DFT results

Q: What does r²SCAN give for CuNpPO(100) [P4/nmm, no. 129] (3.7 Å slab)?
A: The net spin moment is 0.94 μB/atom.

Task: estimate the rev-vdW-DF2 result for tantalum disulphide [Cm, no. 8].
Answer: DOS near E_F (about ±0.4 eV) 0.521 states/eV per atom

Task: estimate the r²SCAN result for BeHg2S3 [Cmc21].
Answer: enthalpy of formation -0.51 eV/atom

Q: What does LDA give for La3GaO [P4/mmm]?
A: The DOS near E_F (about ±0.4 eV) is 0.857 states/eV per atom.

Task: estimate the HSE result for Ni3Pt4Mo2 [C2/m, no. 12].
Answer: DOS near E_F (about ±0.4 eV) 0.404 states/eV per atom

Task: estimate the HSE06@PBE result for a free-standing 2D crystal of MoWSSe3 [P21/m, no. 11] (1 ML).
Answer: calculated VBM–CBM gap 2.07 eV

Task: estimate the optB88-vdW result for a Sn_Mg center in La4Mg3 [Cmmm, no. 65] (site fraction 1/12) (remark: doubtful: it includes the strain energy of another functional's geometry).
Answer: substitution energy -1.65 eV

Task: estimate the HSEsol result for LaLu3Co2Sn5 [Cm].
Answer: DOS near E_F (about ±0.4 eV) 0.387 states/eV per atom and Lu4Co2Sn5–La4Co2Sn5 mixing energy (C2/m endmembers as reference) -5.086 meV/atom

Task: estimate the HSE result for Pb substituting for Al in GaAl2P2As [I-4m2] (25% Pb).
Answer: calculated max. energy gap near E_F 0.753 eV and calculated gap between the highest occupied and lowest unoccupied levels 0.000 eV

Task: estimate the HSE result for RuNiBaGe2 [I-4m2, no. 119].
Answer: DOS near E_F (about ±0.4 eV) 0.249 states/eV per atom

Task: estimate the optPBE-vdW result for InCuTeS [Cc, no. 9].
Answer: CuInS2–CuInTe2 mixing energy (I-42d endmembers as reference) 21.74 meV/atom

Q: What does r2SCAN+rVV10 give for a Ni_Pd center in PdBe12 [I4/mmm, no. 139] (site fraction 1/4) (remark: doubtful: it includes the strain energy of another functional's geometry)?
A: The substitution energy is 0.86 eV.

Task: estimate the SevenNet-l3i5 (machine-learned potential) result for a Pd_Ge center (site 1 of 2) in germanium-III (site fraction 1/48).
Answer: substitution energy 0.09 eV

Task: estimate the r²SCAN result for Sn2AuCu2Ag(010) [Cmcm, no. 63] (18.9 Å slab).
Answer: calculated VBM–CBM gap 0.00 eV

Q: What does HSE give for K2AsOF5 [I4mm]?
A: The Voigt–Reuss–Hill shear modulus is 8.78 GPa, the polycrystalline Young's modulus (Hill) is 22.97 GPa, the elastic constant C11 is 33.22 GPa, the elastic constant C12 is 13.85 GPa, the elastic constant C13 is 14.04 GPa and the elastic constant C33 is 29.92 GPa.

Task: estimate the r²SCAN result for Zn5Be2S4Se3 [R3m, no. 160].
Answer: unit cell dimension a 3.794 Å and c-axis length 65.33 Å

Q: What does r2SCAN+SOC give for a neutral vanadium-on-Ta antisite in Rh6VTa [P4/mmm, no. 123] (supercell size: 32 atoms)?
A: The DOS near E_F (about ±0.4 eV) is 0.628 states/eV per atom.

Q: What does OFR2 give for a Pt_Ag^{0} center (next to 5 Ag and 7 Pt) in Ag5Pt7 [Pmm2, no. 25] (supercell size: 36 atoms)?
A: The DOS near E_F (about ±0.4 eV) is 0.815 states/eV per atom.

Q: What does GGA-PBEsol give for a Pb_Al center in AlCu3 [Pm-3n, no. 223] (site fraction 1/8)?
A: The DOS near E_F (about ±0.4 eV) is 0.254 states/eV per atom.

Measurements on bulk MoTe2 (P63/mmc) find a smallest direct gap of 1.03 eV (room-temperature photoluminescence).
Task: estimate the HSE result for a free-standing 2D crystal of molybdenum(IV) telluride [P-6m2, no. 187] (2 ML).
Answer: calculated min. direct gap 1.452 eV and hole eff. mass (directional harmonic avg.) 0.558 m_0

Q: What does optPBE-vdW give for a Vac_Ge^{0} center in Al3AgY3Ge2 [P31m, no. 157] (supercell size: 27 atoms)?
A: The DOS near E_F (about ±0.4 eV) is 0.457 states/eV per atom.

Q: What does r²SCAN give for a neutral Ga-on-Sb antisite (next to 1 Ga and 3 In) in In3Ga3As4Sb2 [Pm] (24-atom cell)?
A: The mean outward relaxation of the nearest neighbours around the defect is -0.122 Å and the largest displacement of a host atom is 0.177 Å.

Task: estimate the BEEF-vdW result for a Mn_V center in VNbO5 [Pnma, no. 62] (site fraction 1/4) (remark: doubtful: it includes the strain energy of another functional's geometry).
Answer: substitution energy 3.85 eV

Task: estimate the HSE result for Te4O9 [R-3].
Answer: calculated max. energy gap near E_F 3.548 eV and calculated gap between the highest occupied and lowest unoccupied levels 3.548 eV